wurtzite AlSb (P63mc), -1.5% biaxial strain in the (10-10) plane by GGA-PBEsol (remark: doubtful) -> mean high-frequency relative permittivity 11.60 [experiment: unstrained AlSb (F-43m): electronic permittivity = 10.24 (300 K)]
intermetallic Mo3Al5 (P4/mmm), +1.5% [110]/[001] shear strain by r2SCAN meta-GGA -> average nearest-neighbour interatomic distance 2.688 angstrom, shortest Al nearest-neighbour distance 2.687 angstrom, longest Al bond length in the first coordination shell 2.842 angstrom
magnesium zinc sulfide Mg6ZnS7 (R-3m), uniaxially strained by -1.5% along [0001] by GGA-PBE -> average transverse strain 0.335 %
intermetallic TaCu (R-3m), under biaxial strain of +2.25% in the (0001) plane, other dimensions fixed by GGA-PBE -> N(E) within ~0.2 eV of EF 0.756 states/eV per atom, Fermi-surface average of vF 5.198 10⁵ m/s
Nd2CuO4 (neodymium copper oxide) (I4/mmm), +0.75% (001) biaxial strain by CHGNet 0.3.0 (machine-learned potential) -> strain energy per atom 1.322 meV atom⁻¹, average in-plane stress (tensile positive) 2.065 GPa
indium gallium aluminum antimonide InGa2Al3Sb6 (P31m), uniaxially strained by -1.2% along [0001] by GGA-PBE -> calculated energy gap 0.26 eV
tantalum vanadium carbide TaVC2 (P-6m2), uniaxially strained by +1% along [0001] by MS2 -> N(E) within ~0.2 eV of EF 0.483 states/eV per atom
strontium bismuth tantalum oxide Sr2BiTaO6 (P4/mmm) by SevenNet-0 (machine-learned potential) -> formation enthalpy -2.35 eV/atom
fluorite titanium(IV) oxide (Fm-3m) by GGA-PBEsol -> cell volume per atom 9.1 Å³ per atom [experiment: TiO2 (P42/mnm): volume = 10.41 Å³/atom (diffraction)]
W2MoReTe8 (Pm) by DFT-LDA -> cell volume per atom 24.7 Å³ per atom
Re3P2S3 (P-62m) by GGA-PBEsol -> N(E) within ~0.2 eV of EF 0.704 states/eV per atom
platinum molybdenum telluride PtMoTe4 (P-6m2), -2% (0001) biaxial strain by GGA-PBE -> N(E) within ~0.2 eV of EF 0.405 states/eV per atom
scandium vanadium bromide ScVBr6 (P-31m), uniaxially strained by +2% along [1-100] by rVV10 -> N(E) within ~0.2 eV of EF 0.733 states/eV per atom, spin polarization P close to the Fermi level 100 %, largest on-site spin moment 1.821 Bohr magnetons, strain energy per atom 0.755 meV atom⁻¹, uniaxial stress σ (positive in tension) 0.409 GPa
SnSi5C6 (C2), P = 10 GPa by r2SCAN meta-GGA -> cell volume per atom 10.7 Å³ per atom
intermetallic CoRh (P4/mmm), P = 6 GPa by GGA-PBE -> cell length a 2.639 angstrom, c lattice constant 10.61 angstrom, volumetric mass density 10.91 g/cc, average nearest-neighbour interatomic distance 2.524 angstrom, shortest Rh nearest-neighbour distance 2.590 angstrom, longest Rh bond length in the first coordination shell 2.686 angstrom
Cd3S2Se (P3m1), -3% (10-10) biaxial strain by GGA-PBEsol -> c lattice constant 19.82 angstrom, volumetric mass density 5.312 g/cc, average nearest-neighbour interatomic distance 2.516 angstrom, shortest S nearest-neighbour distance 2.496 angstrom, longest S bond length in the first coordination shell 2.528 angstrom, lattice strain Δd/d0 of the (10-10) planes 3.476 %
CdSiAsCl (P3m1), in the CdSiSbCl lattice by DFT-LDA -> calculated energy gap 0.00 eV
PtS2 (platinum disulphide), ultrathin sheet by r2SCAN meta-GGA -> calculated direct band gap 2.173 eV
La2NiO4 (Fmmm), -2.4% biaxial strain in the (110) plane by GGA-PBEsol -> magnetization M 0.00 Bohr magnetons per atom
InCu3O2 (R-3m), +1.6% biaxial strain in the (0001) plane by PBE+D3(BJ) -> N(E) within ~0.2 eV of EF 0.062 states/eV per atom
Ba2F2ClI (P4mm) by PET-OMat-S (machine-learned potential) -> cell volume per atom 28.6 Å³ per atom
CeYCo6B4 (P6/mmm), -3% biaxial strain in the (0001) plane by PET-OMat-S (machine-learned potential) -> strain energy per atom 20.69 meV atom⁻¹, average in-plane stress (tensile positive) -11.03 GPa
intermetallic PdSn (Pm-3m) by GGA-PBE -> calculated energy gap 0.00 eV [experiment: PdSn (B31, Pnma): band gap = 0 eV (a metal, no gap)]
Li6SiWTe8 (P-42m), -1.6% (001) biaxial strain by r2SCAN+rVV10 -> strain energy per atom 1.106 meV atom⁻¹, average in-plane stress (tensile positive) -0.347 GPa